Simulation summary

zinc-blende BP (F-43m) (-1.5% uniaxial strain along [111]) was studied in PBEsol (remark: without LO-TO splitting), where its ω_max(Γ) equals 832 cm⁻¹. Measurements on unstrained BP (zinc blende, F-43m) find a highest zone-centre phonon of 794 cm⁻¹ (300 K, Raman scattering).
Within WC, Hf3VO8 (Pmm2) (remark: doubtful) is found to have a N(E) within ~0.4 eV of EF of 0.180 states/eV per atom and a spin polarisation in the vicinity of the Fermi level of 99.93 %.
molybdomenite (PbSeO3) (+0.8% biaxial strain in the (001) plane) was studied in rVV10, where its lowest optical phonon frequency at Γ (imaginary shown as negative) equals 49.21 cm⁻¹.
Within LDA, rutile GeO2 (P42/mnm) (-2% uniaxial strain along [100]) is found to have a V/N of 9 Å³ per atom. Experiment gives unstrained GeO2 (P42/mnm) a volume of 9.22 Å³/atom (diffraction).
Within CHGNet 0.3.0 (machine-learned potential), hcp Tc (P63/mmc) is found to have a lowest optical phonon frequency at Γ (imaginary shown as negative) of -33.98 cm⁻¹.
Within LDA, MgTi11Si8 (P4/m) (-1.6% biaxial strain in the (001) plane) is found to have a N(E) within ~0.4 eV of EF of 0.748 states/eV per atom.
Within PBEsol, Ni (Im-3m) is found to have a V/N of 11 Å³ per atom. Experiment gives Ni (Fm-3m) a volume of 10.94 Å³/atom (diffraction).
Within PBE+U, CsCuVO4 (P31c) is found to have a V/N of 19 Å³ per atom.